{"compound": "orthorhombic KSCN", "space_group": "#46", "method": "GW (G0W0 from r2SCAN)", "calculated energy gap [eV]": 7.0}
{"compound": "trigonal TiSnO₃", "space_group": "#162", "method": "HSE06", "calculated energy gap [eV]": 3.2, "measured": "TiSnO3 (R-3): band gap = 1.82 eV (powder, diffuse reflectance)"}
{"compound": "Ca2ThN4", "space_group": "C2/m", "method": "GGA-PBEsol", "calculated energy gap [eV]": 0.0}
{"compound": "triclinic ScMoO₄", "space_group": "#2", "method": "r2SCAN+rVV10", "calculated energy gap [eV]": 1.0}
{"compound": "hexagonal MgAlCH", "space_group": "#186", "method": "r²SCAN", "calculated energy gap [eV]": 1.5}
{"compound": "orthorhombic NaBF₄", "space_group": "#31", "method": "r²SCAN", "calculated energy gap [eV]": 8.9}
{"compound": "tetragonal Cs₂Mg₃W₄O₁₆", "space_group": "#122", "method": "HSE06", "calculated energy gap [eV]": 6.7}
{"compound": "cubic NaCaAlH₆", "space_group": "#216", "method": "QSGW", "calculated energy gap [eV]": 5.5}
{"compound": "monoclinic SbAsO₃", "space_group": "#14", "method": "HSE06", "calculated energy gap [eV]": 4.3}
{"compound": "β-LiAsSe₂", "method": "DD-RSH-CAM with spin-orbit coupling", "calculated energy gap [eV]": 1.1, "measured": "band gap = 1.11 eV (powder)"}
{"compound": "trigonal Na₂LiI₅", "space_group": "#164", "method": "G0W0 with spin-orbit coupling", "calculated energy gap [eV]": 3.1}